Within rVV10, a (110) film of ScS (about 9 Å thick, with In for the outermost Sc) is found to have a vacuum work function of 3.83 eV.
Within BLYP, a slab cut parallel to the (001) plane of CoFeNi (ca. 12 Å thick, in the ordered crystal's own setting, outermost Fe sites occupied by Mo) is found to have a vacuum work function of 4.30 eV.
Within LDA, the (111) surface of purple plague (Al2Au) (film thickness 6.9 Å) is found to have a vacuum work function of 4.60 eV.
a (100)-oriented CoGa3 surface [P42/mnm] (film thickness 6.3 Å) was studied in PBE, where its vacuum work function equals 4.22 eV.
Within r2SCAN, the (010) surface of Ni2PAs [C2/m] (8.7 Å film) is found to have a vacuum work function of 4.91 eV.
a (010)-oriented CSi4 surface [C2/m] (film thickness 3.5 Å) was studied in r2SCAN, where its vacuum work function equals 4.67 eV.
a (001)-oriented CuNi2Sn surface [Cmcm] (film thickness 6.5 Å) was studied in LDA, where its vacuum work function equals 4.88 eV.
a (11-20)-oriented cobalt monotelluride surface [P63/mmc] (film thickness 7.9 Å) was studied in PBE, where its vacuum work function equals 4.56 eV.
a (110)-oriented Fe2NiPt surface [Pmmm] (film thickness 4.3 Å) was studied in PBE, where its vacuum work function equals 4.81 eV.
Within LDA, the (001) surface of testibiopalladite (PdSbTe) (film thickness 13.3 Å) is found to have a vacuum work function of 4.91 eV.
An ultrathin sheet of NbS2Se2Ta [C2/m] (1L) was studied in PBE, where its vacuum work function equals 4.99 eV.
a (100)-oriented GeMgMn surface [P4/nmm] (film thickness 9.7 Å) was studied in vdW-DF-C09, where its vacuum work function equals 4.06 eV.
a (001)-oriented Mo5W2 surface [C2/m] (film thickness 5.2 Å) was studied in PBE, where its vacuum work function equals 3.88 eV.
a (11-20)-oriented AlGaSr surface [P-6m2] (film thickness 4.4 Å) was studied in LDA, where its vacuum work function equals 2.80 eV.
Experiment gives the (001) surface of Ag (Fm-3m) a work function of 4.64 eV (fcc, single crystal, (001) face). Within PBE, a (001)-oriented fcc metallic silver surface (film thickness 4.1 Å) is found to have a vacuum work function of 4.44 eV.
Experiment gives NiSi (Pnma) a work function of 4.84 eV. a (110)-oriented epsilon-FeSi-type nickel monosilicide surface (film thickness 9.6 Å) was studied in LDA, where its vacuum work function equals 4.94 eV.
Within PBE+D3(BJ), an ultrathin sheet of GeSSe [P3m1] (N = 3 layers) (remark: doubtful) is found to have a vacuum work function of 5.56 eV.
Within BLYP, a (11-20)-oriented CGeSiSn surface [R3m] (film thickness 9.3 Å) is found to have a vacuum work function of 4.09 eV.
Experimentally, the (110) surface of Nb (Im-3m) has a work function of 4.63 eV ((110) face). Within PBEsol, a (110)-oriented columbium surface [Im-3m] (film thickness 18.7 Å) is found to have a vacuum work function of 4.60 eV.
Within PBE, a (100)-oriented marcasite-type ruthenium diarsenide surface [Pnnm] (film thickness 5.5 Å) is found to have a vacuum work function of 4.73 eV.
a (11-20)-oriented copper chromium disulfide surface [R3m] (film thickness 3.5 Å) was studied in PBE, where its vacuum work function equals 4.85 eV.
Within LDA, a slab cut parallel to the (001) plane of CoPd (film thickness ~9 Å, {311}-oriented with respect to the parent cubic axes, Pt in place of the outermost Pd) is found to have a vacuum work function of 5.64 eV.
The (010) surface of CoPtGeSi [Pmc21] (12.1 Å film) was studied in PBEsol, where its vacuum work function equals 4.71 eV.
a (100)-oriented CaMn5S6 surface [C2/m] (film thickness 11.1 Å) was studied in PBE (remark: not the ground state), where its vacuum work function equals 4.55 eV.